With PBEsol, we obtain for zirconium titanate (ZrTiO4) in I-4m2, No. 119 (uniaxially strained by -0.5% along [110]) (remark: without LO-TO splitting) a highest zone-center phonon frequency of 663 cm-1. Experiment gives unstrained ZrTiO4 (zirconium titanate, Zr/Ti disordered, Pbcn) a highest zone-centre phonon of 790 cm⁻¹ (powder, Raman spectroscopy).

Calculations on NaTl-type LiCd with PBEsol (remark: without LO-TO splitting) yield a highest zone-center phonon frequency of 339 cm-1.

Calculations on LuSc2N3 in Immm, No. 71 (uniaxially strained by +1.6% along [001]) with r2SCAN (remark: without LO-TO splitting) yield a highest zone-center phonon frequency of 553 cm-1.

Calculations on Na9Ga4 in Cmcm with PET-OMat-S (machine-learned potential) (remark: without LO-TO splitting) yield a highest zone-center phonon frequency of 187 cm-1.

With PBEsol, we obtain for InGaN2 in Pmc21 (remark: without LO-TO splitting) a highest zone-center phonon frequency of 646 cm-1.

Calculations on cubic barium metatitanate in Pm-3m, No. 221 with PBEsol (remark: without LO-TO splitting) yield a highest zone-center phonon frequency of 464 cm-1. Experiment gives BaTiO3 (P4mm) a highest zone-centre phonon of 515 cm⁻¹ (single crystal, Raman).

With PBE+D3(BJ), we obtain for CdI2-type platinum(IV) selenide (at 2 gigapascals) (remark: without LO-TO splitting) a highest zone-center phonon frequency of 219 cm-1.

Calculations on LiAuO in Fddd with MACE-MPA-0 (machine-learned potential) (remark: without LO-TO splitting) yield a highest zone-center phonon frequency of 480 cm-1.

Calculations on TaNbWC3 in Imm2, No. 44 with PET-OMat-S (machine-learned potential) (remark: without LO-TO splitting) yield a highest zone-center phonon frequency of 651 cm-1.

With PBE, we obtain for cubic antiperovskite Ca3SbN (remark: without LO-TO splitting) a highest zone-center phonon frequency of 316 cm-1.

Calculations on YScGaN3 in P3m1 (-1.2% biaxial strain in the (0001) plane) with PBEsol (remark: without LO-TO splitting) yield a highest zone-center phonon frequency of 626 cm-1.

With PBEsol, we obtain for Cs3Cl2Br in Immm (-2.4% uniaxial strain along [100]) (remark: without LO-TO splitting) a highest zone-center phonon frequency of 118 cm-1.

Calculations on MgZnO2 in P4/mmm, No. 123 (ε_biax = +2% in the (001) plane) with PBE (remark: without LO-TO splitting) yield a highest zone-center phonon frequency of 508 cm-1.

Calculations on bismuth monotelluride (BiTe) in Fm-3m, No. 225 (ε_biax = +0.5% in the (110) plane) with LDA (remark: without LO-TO splitting) yield a highest zone-center phonon frequency of 108 cm-1. Experimentally, BiTe (P-3m1) has a highest zone-centre phonon of 128 cm⁻¹ (film, Raman at room temperature).

With optB88-vdW, we obtain for a sheet of HfSiTe (+1% biaxial strain in its plane) (remark: without LO-TO splitting) a highest zone-center phonon frequency of 322 cm-1.

With GFN1-xTB (tight binding), we obtain for zinc-blende BP in F-43m (+3% biaxial strain in the (001) plane, other dimensions held) (remark: without LO-TO splitting) a highest zone-center phonon frequency of 737 cm-1. When unstrained BP (zinc blende, F-43m) is measured, the highest zone-centre phonon is 794 cm⁻¹ (300 K, Raman scattering).